Within MACE-MPA-0 (machine-learned potential), Ag4BN2Cl (space group P4/mmm) is found to have a lowest optical phonon at the zone centre (negative if imaginary) of 42.27 cm⁻¹.
Zn2Sc3AlO8 (space group R-3m) was studied in SevenNet-0 (machine-learned potential), where its formation energy equals -2.84 eV/atom.
Co4Rh (space group R-3m, rhombohedral) was studied in DFT (PBEsol), where its formation energy equals 0.08 eV/atom.
Within DFT (PBEsol), ScAlN2 (space group P4/mmm) (+1.6% biaxial strain in the (110) plane) is found to have a volume of 10.2 Å³/atom.
Within LDA (VWN), NbTiS3Se (space group P3m1, trigonal) is found to have a density of states within about 0.2 eV of the Fermi level of 0.516 states/eV per atom.
Within DFT (PBEsol), a 2D sheet of lead monosulfide is found to have a mean distance to the nearest neighbour of 2.662 Å, a height between the outermost atoms of 2.804 Å, a lattice constant a of 4.167 Å and a mean distance from the Pb site to its 3 nearest neighbours of 2.854 Å.
Within DFT (PBE), ordered In0.5Sc0.25Al0.25N (space group P3m1, trigonal) is found to have a hole mass (harmonic mean over directions) of 0.417 m_e, a shear modulus (Hill average) of 56.59 GPa, a Young's modulus (Hill average) of 149.5 GPa, an elastic constant C11 of 221.3 GPa and an elastic constant C12 of 101.7 GPa.
zinc-blende aluminum monophosphide (space group F-43m, cubic) was studied in DFT (PBEsol), where its volume equals 20.4 Å³/atom.
Within revTPSS, RuTiCN (space group R3m, rhombohedral) is found to have a volume of 10.0 Å³/atom.
W3N8 (space group Cmmm, orthorhombic) was studied in PET-OMAD-S (machine-learned potential) (remark: without LO-TO splitting), where its highest zone-center phonon equals 887 cm-1.
SnCdS2 (space group P4mm, tetragonal) was studied in TPSS (remark: doubtful), where its density of states within about 0.2 eV of the Fermi level equals 0.099 states/eV per atom.
Ag5Mn2O6 (space group P-31m, trigonal) was studied in PBE+U, where its formation energy equals -0.99 eV/atom.
Within optB88-vdW, Ni6SbSe2 (space group I4mm, tetragonal) is found to have a density of states within about 0.2 eV of the Fermi level of 0.865 states/eV per atom.
Within SevenNet-0+D3(BJ) (machine-learned potential), Sn2ScKO6 (space group Amm2, orthorhombic) is found to have a shear modulus (Hill average) of 56.37 GPa, a Young's modulus (Hill average) of 146.2 GPa, a Poisson's ratio (Hill average) of 0.297, a longitudinal speed of sound in a polycrystal of 6.160 km/s, a transverse speed of sound in a polycrystal of 3.311 km/s and an elastic Debye temperature of 462.4 K.
Within MACE-MPA-0 (machine-learned potential), Tl4Ni (space group Im-3m, cubic) (at p = 2 GPa) is found to have a shear modulus (Hill average) of 10.86 GPa, a Young's modulus (Hill average) of 30.20 GPa, an elastic constant C11 of 92.28 GPa, an elastic constant C12 of 22.72 GPa, an elastic constant C44 of 3.62 GPa and a Poisson's ratio (Hill average) of 0.390.
When Sn (I41/amd) is measured, the highest zone-centre phonon is 125.1 cm⁻¹ (beta-Sn, body-centred tetragonal, 300 K, Raman scattering). Within vdW-DF-cx, white tin (elemental tin) (remark: without LO-TO splitting) is found to have a highest zone-center phonon of 131 cm-1.
Within DFT-LDA, ordered Al0.75In0.25 (space group I4/mmm, tetragonal) is found to have a density of states within about 0.2 eV of the Fermi level of 0.440 states/eV per atom and a mean Fermi velocity of 14.28 10⁵ m/s.
Within DFT (PBE), Co3Ti3Si2Ge (space group P-6, hexagonal) ((0001) in-plane biaxial strain of +2%) is found to have a magnetic moment of 0.15 μB/atom.
When unstrained Co2SiO4 (olivine, Pnma) is measured, the ordered moment is 3.3 μB (for Co, neutron diffraction). dicobalt silicate (space group Fd-3m, cubic) (+2.4% biaxial strain parallel to (110), zero out-of-plane strain) was studied in r2SCAN meta-GGA, where its density of states within about 0.4 eV of the Fermi level equals 0.579 states/eV per atom, its spin polarisation near the Fermi level equals -99.96 % and its largest spin moment on one atom equals 2.692 μB.
Within DFT (PBE), ZnCo3F8 (space group P2/m, monoclinic) (+1.5% uniaxial deformation along [010]) is found to have a volume of 12.1 Å³/atom.
Ta3NbCo8 (space group R3m) (spins ferromagnetic) was studied in RPBE, where its density of states within about 0.4 eV of the Fermi level equals 1.475 states/eV per atom, its spin polarisation near the Fermi level equals -12.25 % and its largest spin moment on one atom equals 0.388 μB.
Within DFT (PBEsol), SnMg14Sb (space group Amm2, orthorhombic) ((001) in-plane biaxial strain of +2.4%) is found to have a lattice constant a of 10.32 Å, a lattice constant b of 6.958 Å, a lattice constant c of 10.40 Å, a density of 2.582 g/cm³, a mean distance to the nearest neighbour of 3.108 Å and a shortest distance from Sn to its first shell of neighbours of 3.110 Å.
Within MACE-MPA-0 (machine-learned potential), Fe3NiN (space group Pm-3m) (on the lattice of Fe3PdN) is found to have a bulk modulus of 154 GPa.
Within DFT (PBE), Mn3Nb2TaB3 (space group Pmma, orthorhombic) is found to have a largest spin moment on one atom of 0.050 μB.